DFT results

crystal; space group; theory; volume [Å³/atom]; experiment
PtBa2O4; Cmmm; r²SCAN; 20; -
CsH2As; C2; r²SCAN+D3(BJ); 23; -
rock-salt ZnO; Fm-3m; HSE; 10; ZnO (P63mc): volume = 11.90 Å³/atom (298 K, diffraction)
Sn4NiPd2; R-3m; HSE12s+SOC; 20; -
Mg2C; Fm-3m; GGA-PBEsol; 13; -
SnY2CaO6; R3; GGA-PBEsol; 14; -
Cd2STe; R3m; HSE; 30; -
CdK2Rb2Sb2; R-3m; GGA-PBEsol; 46; -
ZnBa3N2O; P4/mmm; r²SCAN; 22; -
RuWTa2; Fm-3m; rSCAN; 16; -
Ga4BNP4; R3m; PET-OMAD-S (machine-learned potential); 16; -
Ba4SiGeO8; Pmn2_1; rigid-ion Morse (force field); 17; -